| Crystal | Space group | Case | Functional | Remark | Result | observed |
|---|---|---|---|---|---|---|
| USb$_{2}$ (uranium diantimonide) | Pa-3 | - | PBEsol | - | volume 32.4 Å³ per atom | USb2 (P4/nmm): volume = 26.59 Å³/atom (diffraction) |
| HfTaNb$_{4}$B$_{8}$ | C2/m | - | PBEsol | - | volume 10.4 Å³ per atom | - |
| Cu$_{7}$Al | Fm-3m | - | r²SCAN | - | density 8.317 g/cm³; mean distance to the nearest neighbour 2.554 Å; lattice constant a 7.223 Å; mean distance from the Cu site to its 12 nearest neighbours 2.554 Å | - |
| UPt$_{2}$P$_{2}$ | P4/nmm | - | PBEsol | - | density 13.68 g/cm³; mean distance to the nearest neighbour 2.512 Å; lattice constant a 4.268 Å; lattice constant c 9.199 Å; mean distance from the Pt site to its first shell of neighbours 2.409 Å | - |
| C2H6Hg2O6Se2 | C2/c | at 6 GPa | r²SCAN+D4 | - | electron effective mass 0.47 electron masses | - |
| H$_{3}$Se$_{2}$ | P1 | - | B3LYP | - | theoretical band gap 4.18 eV | - |
| Nb2Co2GaBi | I-42d | - | PBEsol | - | lowest optical phonon at the zone centre (negative if imaginary) 86.20 cm⁻¹ | - |
| MoIr$_{2}$ | P6/mmm | on the lattice of MoNi2 | WC | doubtful | mean Fermi velocity 6.726 10⁵ m/s | - |
| SnGeO4 | Cmmm | +2.4% biaxial strain in the (100) plane | TPSS | - | hole mass (harmonic mean over directions) 1.478 m_e; energy relative to the unstrained cell 14.02 meV/atom; mean in-plane stress, positive in tension 10.58 GPa | - |
| ordered Si$_{0.5}$Ge$_{0.375}$Sn$_{0.125}$ | Pmm2 | - | LDA | - | volume 22.0 Å³ per atom | - |
| double perovskite Ba$_{2}$DySbO$_{6}$ | - | - | PBEsol | - | lattice constant a 8.415 Å; density 7.301 g/cm³; mean distance to the nearest neighbour 2.216 Å | a = 8.425 Å (neutron powder diffraction), density = 7.259 g/cm³ (cubic) |
| ScAgSe$_{2}$ | P-3m1 | +2.25% biaxial strain in the (10-10) plane | PET-OMat-S (machine-learned potential) | - | energy relative to the unstrained cell 5.082 meV/atom; mean in-plane stress, positive in tension 1.405 GPa | - |